Calculated properties

* Mo6NiS8 (R-3): SevenNet-l3i5 (machine-learned potential) (remark: without LO-TO splitting) top zone-centre optical mode 467 cm-1
* AgBaMgN (F-43m): PET-OMat-S (machine-learned potential) (remark: without LO-TO splitting) top zone-centre optical mode 160 cm-1
* 3R-S2W (R3m), pressurized to 0.5 GPa: DFT-LDA (remark: without LO-TO splitting) top zone-centre optical mode 437 cm-1; vs expt.: S2W (P63/mmc) at ambient pressure: highest zone-centre phonon = 438.3 cm⁻¹ (powder, 300 K, infrared reflectance)
* Bi2Ca2H4MgO10 (P-1): MACE-MPA-0 (machine-learned potential) (remark: without LO-TO splitting) top zone-centre optical mode 2957 cm-1
* GeSn (C2/m), biaxial ε_∥ = +2.25%, (001) plane: PET-OMAD-S (machine-learned potential) (remark: without LO-TO splitting) top zone-centre optical mode 154 cm-1
* CaTi2GeO6 (Fm-3m), at 9 GPa: DFT (PBEsol) (remark: without LO-TO splitting) top zone-centre optical mode 941 cm-1
* BaSe3 (P-42_1m), biaxial ε_∥ = +1.5%, (001) plane: PET-OMAD-S (machine-learned potential) (remark: without LO-TO splitting) top zone-centre optical mode 240 cm-1
* Co2Mn2N (Cmmm): PET-OMat-S (machine-learned potential) (remark: without LO-TO splitting) top zone-centre optical mode 557 cm-1
* H2ZnO2, sheet, +2% biaxial strain in its plane: DFT (PBEsol) (remark: without LO-TO splitting) top zone-centre optical mode 3773 cm-1
* Al3As2Sb (I-4m2): PET-OMAD-S (machine-learned potential) (remark: without LO-TO splitting) top zone-centre optical mode 359 cm-1
* rutile O2Sn (P4_2/mnm): DFT (PBEsol) (remark: without LO-TO splitting) top zone-centre optical mode 733 cm-1; vs expt.: highest zone-centre phonon = 782 cm⁻¹ (rutile, single crystal, B2g)
* antifluorite Rb2S (Fm-3m): r2SCAN meta-GGA (remark: without LO-TO splitting) top zone-centre optical mode 148 cm-1